Formula, Symmetry, System, Method, Remark, Result, experimental value
hexagonal Zr6VTe2, "P-62m, #189", -, DFT-LDA, -, energy of formation -0.50 eV/atom, -
orthorhombic KLaTi2O6, "Amm2, #38", uniaxial strain ε = +1% along [100], DFT (PBEsol), -, calculated band gap 1.84 eV, -
Al3P2As, Pmm2, +1.2% shear strain between [001] and [100], GFN1-xTB (tight binding), -, energy relative to the unstrained cell 0.441 meV/atom; shear stress 0.549 GPa, -
In7AlN8, Cm, -, GFN1-xTB (tight binding), -, lowest optical phonon at the zone centre (negative if imaginary) 64.98 cm⁻¹, -
In3GaP4, I-42m, on the lattice of In3GaSe4, DFT (PBEsol), -, calculated band gap 0.00 eV, "In0.75Ga0.25P (P63mc): band gap 1.6 eV (nanostructure, 10 K, photoluminescence assigned to band-to-band emission)"
hexagonal BAs, "P63/mmc, #194", uniaxial strain ε = +1.5% along [11-20], vdW-DF, without LO-TO splitting, top optical phonon 768 cm-1, "unstrained BAs (zinc blende, F-43m): highest zone-centre phonon 697.7 cm⁻¹ (single crystal, Raman spectroscopy)"
trigonal HfZrSe4, "P-3m1, #164", (0001)-plane biaxial strain: +2.25%, PBE+D3(BJ), -, volume 25.2 Å³/atom, -
tetragonal TlInSb2, "P4/mmm, #123", -, DFT (PBEsol), -, density 8.425 g/cm³; mean distance to the nearest neighbour 3.135 Å; lattice constant a 4.017 Å; lattice constant c 6.872 Å; mean distance from the Sb site to its 14 nearest neighbours 3.539 Å, -
trigonal In4Ga2NSb5, "P3m1, #156", -, PET-OMAD-S (machine-learned potential), -, bulk modulus 48 GPa, -
rhombohedral Cr2O3, "R-3c, #167", -, r2SCAN meta-GGA, -, calculated band gap 2.50 eV, band gap 3.4 eV
orthorhombic ZnSnN2, Pna21, -, DFT (PBEsol), -, volume 13.8 Å³/atom, -
tetragonal WPt, "P4/mmm, #123", uniaxial strain ε = -3% along [110], PET-OMat-S (machine-learned potential), -, lowest optical phonon at the zone centre (negative if imaginary) 88.74 cm⁻¹, -